1. Al3AsInSb3 (Amm2, No. 38): rev-vdW-DF2 (remark: without LO-TO splitting) ω_max(Γ) 331 cm⁻¹
2. CdHgSe4Zn2 (Pmm2, No. 25): DFT-r2SCAN (remark: without LO-TO splitting) ω_max(Γ) 216 cm⁻¹
3. In2Ga3AlP6 (Pmm2): DFT-r2SCAN (remark: without LO-TO splitting) ω_max(Γ) 441 cm⁻¹
4. GeHg2Te4 (I-4, No. 82), +2.25% shear strain between [001] and [100]: DFT-r2SCAN (remark: without LO-TO splitting) ω_max(Γ) 229 cm⁻¹
5. Ag3Zn (Pm-3m, No. 221): PET-OMAD-S (machine-learned potential) (remark: without LO-TO splitting) ω_max(Γ) 181 cm⁻¹
6. InGaAsSb (Pmm2), -4.5% uniaxial strain along [100], other dimensions held: MACE-MPA-0+D3(BJ) (machine-learned potential) (remark: without LO-TO splitting) ω_max(Γ) 255 cm⁻¹
7. CuNiSi2Zr (I-4m2, No. 119): DFT-HSE06 (remark: without LO-TO splitting) ω_max(Γ) 509 cm⁻¹
8. LiSb4Y2 (P-4m2, No. 115): DFT-PBEsol (remark: without LO-TO splitting) ω_max(Γ) 461 cm⁻¹
9. In3AlAs2Sb2 (P3m1), at 2 GPa: MACE-MPA-0+D3(BJ) (machine-learned potential) (remark: without LO-TO splitting) ω_max(Γ) 334 cm⁻¹
10. BaSr2CaSe4 (P2/m), -3% uniaxial strain along [100]: DFT-PBEsol (remark: without LO-TO splitting) ω_max(Γ) 189 cm⁻¹
11. L12 Fe3Pt (Pm-3m, No. 221), +3% biaxial strain in the (111) plane, other dimensions held: DFT-HSE06 (remark: doubtful: the cells may be in different spin or electronic states, so their differences needn't come from the stated change; without LO-TO splitting) ω_max(Γ) 257 cm⁻¹
12. Mg5Te6Zn (P-31m, No. 162), +2% uniaxial strain along [0001], other dimensions held: DFT-HSE06 (remark: without LO-TO splitting) ω_max(Γ) 285 cm⁻¹
13. Pt6TiZn (P4/mmm, No. 123): DFT-PBEsol (remark: without LO-TO splitting) ω_max(Γ) 247 cm⁻¹
14. A15 Mo: DFT-r2SCAN (remark: without LO-TO splitting) ω_max(Γ) 266 cm⁻¹
15. Cd3MgSe6Zn2 (P3m1, No. 156), +0.8% biaxial strain in the (11-20) plane: DFT-PBEsol (remark: without LO-TO splitting) ω_max(Γ) 302 cm⁻¹
16. GeMoSi (P3212, No. 153): DFT-r2SCAN (remark: without LO-TO splitting) ω_max(Γ) 356 cm⁻¹
17. AuCrZr2 (Fm-3m, No. 225), on the lattice of Zr2MoAu: HSE12s (remark: doubtful; without LO-TO splitting) ω_max(Γ) 170 cm⁻¹
18. NiAs-type MgS (P63/mmc, No. 194): DFT-PBEsol (remark: without LO-TO splitting) ω_max(Γ) 410 cm⁻¹; vs expt.: MgS (Fm-3m): highest zone-centre phonon 240 cm⁻¹ (infrared spectroscopy)
19. AgI4Li3 (I-42m, No. 121): DFT-r2SCAN (remark: without LO-TO splitting) ω_max(Γ) 307 cm⁻¹
20. IrNiCu (I4mm), on the lattice of CoNiCu: DFT-HSE06 (remark: without LO-TO splitting) ω_max(Γ) 287 cm⁻¹
21. Co3V2 (I4/mmm, No. 139), at 8 GPa: DFT-r2SCAN (remark: without LO-TO splitting) ω_max(Γ) 315 cm⁻¹
22. Ag2CdGeSSeTe2 (Cm, No. 8): MACE-MPA-0 (machine-learned potential) (remark: without LO-TO splitting) ω_max(Γ) 281 cm⁻¹
23. AlB2P2Sb (P3m1), on the lattice of GaB2P2Sb: HISS (remark: without LO-TO splitting) ω_max(Γ) 755 cm⁻¹
24. double perovskite AlO6Sr2Ta (Fm-3m, No. 225): r²SCAN+D3(BJ) (remark: without LO-TO splitting) ω_max(Γ) 879 cm⁻¹
25. Ni2Zn3Zr (P6/mmm, No. 191): DFT-HSE06 (remark: without LO-TO splitting) ω_max(Γ) 336 cm⁻¹
26. NiRh2Zn3 (P4/mmm, No. 123): DFT-PBEsol (remark: without LO-TO splitting) ω_max(Γ) 240 cm⁻¹
27. AlBe2CuTe4 (I-42m, No. 121), at 4.5 GPa: PET-OMat-S (machine-learned potential) (remark: without LO-TO splitting) ω_max(Γ) 500 cm⁻¹
28. ordered Ga0.625Al0.375Sb (P3m1, No. 156): DFT-PBEsol (remark: without LO-TO splitting) ω_max(Γ) 324 cm⁻¹
29. cubic NZr, +6.75% shear strain between [001] and [110]: AM05 (remark: without LO-TO splitting) ω_max(Γ) 499 cm⁻¹
30. CGe2Pb2Sn (I-4m2, No. 119): DFT-PBEsol (remark: without LO-TO splitting) ω_max(Γ) 406 cm⁻¹
31. AsSb3Se3Te3 (Pm): r²SCAN+rVV10 (remark: without LO-TO splitting) ω_max(Γ) 207 cm⁻¹
32. Al3As2Bi2Ga (P3m1, No. 156), on the lattice of GaAl3As2Sb2: PET-MAD-S 1.6 (machine-learned potential) (remark: without LO-TO splitting) ω_max(Γ) 373 cm⁻¹